Experimentally, Rb2SeCl6 (Fm-3m) has a volume of 27.59 Å³/atom (diffraction). AFQMC on the volume (with the RPA's size correction and r2SCAN+rVV10's curve) gives Rb$_{2}$SeCl$_{6}$ [No. 225] a V$_{AFQMC}$ of 26.59 Å^3/atom and a bulk modulus from auxiliary-field quantum Monte Carlo of 18 GPa.
In the lab, Cs2SnAs2 (Ibam) shows a volume of 39.40 Å³/atom (diffraction). AFQMC on the volume (with the RPA's size correction and r2SCAN+rVV10's curve) predicts that Cs$_{2}$SnAs$_{2}$ [No. 72] has a V$_{AFQMC}$ of 39.31 Å^3/atom and a bulk modulus from auxiliary-field quantum Monte Carlo of 19 GPa.
AFQMC on the volume (with the RPA's size correction and r2SCAN's curve) gives Ca$_{2}$AlSbO$_{6}$ [No. 14] a V$_{AFQMC}$ of 11.03 Å^3/atom and a bulk modulus from auxiliary-field quantum Monte Carlo of 181 GPa.
Experimentally, MgSe (Fm-3m) has a bulk modulus of 62.8 GPa (powder, energy-dispersive X-ray diffraction under pressure). AFQMC on the volume (with the RPA's size correction and r2SCAN's curve) gives wurtzite magnesium selenide a V$_{AFQMC}$ of 26.03 Å^3/atom and a bulk modulus from auxiliary-field quantum Monte Carlo of 50 GPa.